| crystal | space group | system | method | remark | result | observed |
|---|---|---|---|---|---|---|
| TaP (tantalum phosphide) | I41md, no. 109 | - | DFT (r2SCAN) | - | lowest zone-center optical phonon frequency (negative if imaginary) 141.4 1/cm | - |
| Zr5TiN6 (zirconium titanium nitride) | Pmmm, no. 47 | -1% biaxial strain in the (001) plane | DFT (r2SCAN) | - | D(E) averaged from about 0.4 eV below to about 0.4 eV above E_F 0.341 states/eV per atom; energy relative to the unstrained structure 3.997 meV/atom; average in-plane normal stress (+ tensile, − compressive) -5.470 GPa | - |
| MgCdZn2O4 | P1 | P1 order with 47% unlike pairs | PBEsol+D3 | doubtful: it includes the strain energy of another functional's geometry | total-energy difference E − E(ordered Cm) -7.466 meV/atom | - |
| Pb2SnTiO6 (lead tin titanium oxide) | R3m, no. 160 | - | PBEsol+U | - | average electron effective mass 0.42 mₑ | - |
| ZrGeO4 | R-3m, no. 166 | - | DFT (r2SCAN) | - | unit-cell edge length a 6.034 Å; c lattice constant 29.27 Å; theoretical density 2.460 g/cm3; mean nearest-neighbor separation 1.787 Å; minimum first-shell distance around O 1.725 Å; longest O bond length in the first coordination shell 1.954 Å | - |
| CuBr | Pa-3 | - | hybrid DFT (HSE06) | - | computed smallest valence-to-conduction band gap at the same k-point 1.768 eV | CuBr (F-43m): band gap = 3.07 eV |
| ZnBi2SnO6 (zinc bismuth tin oxide) | R3, no. 146 | - | DFT (PBEsol) | - | atomic volume 13.4 A^3/atom | - |
| wurtzite GaN | P63mc, no. 186 | +3% biaxial strain in the (0001) plane, other dimensions held | GW (G0W0 from PBE) | - | computed band gap 2.23 eV | unstrained GaN (P63mc): band gap = 3.39 eV (bulk) |
| TaHfS3Te | P3m1, no. 156 | at 0.5 GPa | PBE+D3(BJ) | - | D(E) averaged from about 0.2 eV below to about 0.2 eV above E_F 0.490 states/eV per atom | - |
| intermetallic YPdSn | F-43m, no. 216 | - | DFT (PBEsol) | without LO-TO splitting | highest-frequency Γ mode without LO–TO splitting 169 1/cm | - |
| ordered WGe0.5Si1.5 | Cmmm, no. 65 | at 2.5 GPa | DFT (PBEsol) | - | computed band gap 0.00 eV | - |
| bcc Mg | - | - | DFT (LDA) | doubtful: it includes the strain energy of another functional's geometry | total-energy difference E − E_P63/mmc 16.46 meV/atom | - |